Computed values

Formula	Symmetry	Case	Theory	Remark	Result	lab value
rock-salt ZnO	Fm-3m	interstitial Cu	r2SCAN, against HSE06's band edges	-	defect's deepest level, from the nearer band edge 1.02 eV	-
Ir2GaGe2	P-3m1, #164	(01-12) surface	r2SCAN	-	work function 4.83 eV	-
hexagonal LaPO4	-	-	HSE06	-	calculated band gap 7.10 eV	LaPO4 (P21/c): band gap = 8.7 eV
Ruddlesden-Popper Sr2ZrO4	-	(110) surface	r2SCAN	-	surface energy 0.96 J/m2	-
LiBiSi2O6	C2/c, #15	-	r2SCAN	-	formation energy -2.51 eV/atom	-
K2Au3Pb	Pmma, #51	(001) surface	RPBE	relaxed again to a volume 11% larger than its try's	adsorption energy of H by RPBE 0.14 eV; adsorption energy of O by RPBE 0.07 eV; adsorption energy of H less that of O by RPBE 0.07 eV	-
CuV2O6	P-1, #2	(101) surface, on: anion, u: V 0.1	r2SCAN+U with 0.1 eV on V	-	adsorption energy of H on an anion -0.73 eV	-
NbV2C2	R-3m, #166	neutral C-site vacancy (v_C)	r2SCAN	-	change of the net moment by a vacancy 0.00 μB	-
CaCe2P3	P-3m1, #164	(10-12) surface	r2SCAN	on (10−12), N next to Ce, H to Ce and P	barrier to splitting adsorbed NH3 in r2SCAN 1.07 eV; barrier to splitting gaseous NH3 in r2SCAN 0.23 eV; transition-state energy for splitting NH3 in r2SCAN 0.235 eV	-
CaBeO2	P3121	-	a hybrid's calculation of manganese's light (HSE06 ΔSCF on r2SCAN+U's structure, scaled to measurement)	-	energy of Mn²⁺'s emission 2.242 eV	-
KSbO3	Fd-3m, #227	-	r2SCAN+rVV10	-	formation energy -1.82 eV/atom	-
Bi10Te3	R-3m	(0001) surface, another cut	r2SCAN	-	work function 4.05 eV	-
InMo6S8	R-3	(10-11) surface	r2SCAN	-	adsorption energy of O by r2SCAN 0.26 eV; adsorption energy of C by r2SCAN 3.01 eV; adsorption energy of C less that of O by r2SCAN 2.754 eV	-
G-type La2Si2O7	-	-	HSE06	-	formation energy -3.36 eV/atom	-
Sc2TiIr5B2	P4/mbm, #127	-	r2SCAN	-	bulk modulus 252 GPa	-
4H-SiC	-	(10-16) surface	r2SCAN	may be polar	surface energy 3.47 J/m2	SiC (phase not stated): mean surface energy = 2.8 J/m² (ceramic)
Ga9As8N	P1, #1	-	derived from HSE06, and from the study of doping limits (r2SCAN, against HSE06's band edges)	-	span between the two doping limits 1.44 eV	-
LaThCo4	F-43m, #216	-	PBEsol	-	volume 15.0 Å³/atom	-
ZnBe2Te3	Cc, #9	-	r2SCAN, without spin-orbit coupling, averaged at 300 K, over all directions	-	mean hole mass 0.47 mₑ	-
Sc2Ge2O7	Fd-3m, #227	-	r2SCAN+rVV10	-	volume 10.0 Å³/atom	-
Pd3Cd	I4/mmm	-	r2SCAN	-	volume 15.9 Å³/atom	-
BaCdBi2	I4/mmm	-	r2SCAN	-	density 8.07 g/cm³; energy above competing phases -13 meV/atom; cohesive energy 2.58 eV/atom; states at Fermi level 0.15 per eV per atom	density = 8.27 g/cm³ (SrZnBi2 type, single crystal, X-ray density, X-ray diffraction)
Lu17Al6HfO36	P1, #1	-	r2SCAN	the magnetic order is undecided	net magnetic moment 0.02 μB/atom	-
Sr23MgNb4O32	Cm, #8	-	r2SCAN	-	largest atomic moment 0.42 μB; magnetisation 0.00 T; lead of parallel spins over the best other order -9 meV per magnetic atom	-